Calculated properties

We ran HSE06 on TaTi₁₅Cu₈O₄₀ [P1, no. 1] (remark: the magnetic order is undecided) and found that its maximum on-site magnetic moment is 0.77 Bohr magnetons, its spontaneous magnetization is 0.09 T and its ferromagnetic stabilization energy relative to the lowest competing magnetic order is -2 meV per magnetic atom.
When Ga₂FeF₉ [P3̄m1, no. 164] is calculated with HSEsol, the maximum on-site magnetic moment is 4.12 Bohr magnetons, the spontaneous magnetization is 0.00 T and the ferromagnetic stabilization energy relative to the lowest competing magnetic order is -5 meV per magnetic atom.
We ran r2SCAN on MnCo3Ge2 [P-3m1] and found that its maximum on-site magnetic moment is 3.29 Bohr magnetons, its spontaneous magnetization is 1.01 T, its magnitude of the spin polarization at the Fermi level is 57 % and its ferromagnetic stabilization energy relative to the lowest competing magnetic order is 58 meV per magnetic atom.
We ran r2SCAN+U on TiMnSr₃O₇ [I4mm, no. 107] and found that its maximum on-site magnetic moment is 2.57 Bohr magnetons, its spontaneous magnetization is 0.00 T and its ferromagnetic stabilization energy relative to the lowest competing magnetic order is -42 meV per magnetic atom.
When Ca₈Mo₁₅O₃₂As [C2, no. 5] is calculated with r2SCAN+U (remark: the magnetic order is undecided), the maximum on-site magnetic moment is 1.78 Bohr magnetons, the spontaneous magnetization is 0.05 T and the ferromagnetic stabilization energy relative to the lowest competing magnetic order is -73 meV per magnetic atom.
When Mn₂Mg₁₁O₁₃ [P1̄, no. 2] is calculated with r2SCAN+U, the maximum on-site magnetic moment is 4.21 Bohr magnetons, the spontaneous magnetization is 0.00 T and the ferromagnetic stabilization energy relative to the lowest competing magnetic order is -14 meV per magnetic atom.
When SrCaYRuO6 [Pc] is calculated with r2SCAN, the maximum on-site magnetic moment is 1.60 Bohr magnetons, the spontaneous magnetization is 0.00 T and the ferromagnetic stabilization energy relative to the lowest competing magnetic order is -29 meV per magnetic atom.
We ran r2SCAN+rVV10 on L10 PtCo and found that its maximum on-site magnetic moment is 2.19 Bohr magnetons, its spontaneous magnetization is 1.08 T, its magnitude of the spin polarization at the Fermi level is 58 % and its ferromagnetic stabilization energy relative to the lowest competing magnetic order is 25 meV per magnetic atom. In the lab, it shows an ordered moment of 1.7 μB (for Co, on a powder) and a net moment of 1.2 μB/atom.
We ran r2SCAN on TcHg₇Cs₈H₈F₄₈ [Cm, no. 8] (remark: the magnetic order is undecided) and found that its maximum on-site magnetic moment is 1.05 Bohr magnetons, its spontaneous magnetization is 0.03 T, its magnitude of the spin polarization at the Fermi level is 82 % and its ferromagnetic stabilization energy relative to the lowest competing magnetic order is 0.0 meV per magnetic atom.
When Mg3Hg12FeS16 [I-43m] is calculated with r2SCAN+rVV10 (remark: the magnetic order is undecided), the maximum on-site magnetic moment is 3.29 Bohr magnetons, the spontaneous magnetization is 0.00 T and the ferromagnetic stabilization energy relative to the lowest competing magnetic order is -2 meV per magnetic atom.
We ran r2SCAN+U on NiMgK₂F₆ [P4/mmm, no. 123] and found that its maximum on-site magnetic moment is 1.74 Bohr magnetons, its spontaneous magnetization is 0.00 T and its ferromagnetic stabilization energy relative to the lowest competing magnetic order is -50 meV per magnetic atom.
When FeGaAl [Pmmm] is calculated with r2SCAN, the maximum on-site magnetic moment is 1.92 Bohr magnetons, the spontaneous magnetization is 0.00 T, the magnitude of the spin polarization at the Fermi level is 0.00 % and the ferromagnetic stabilization energy relative to the lowest competing magnetic order is -83 meV per magnetic atom.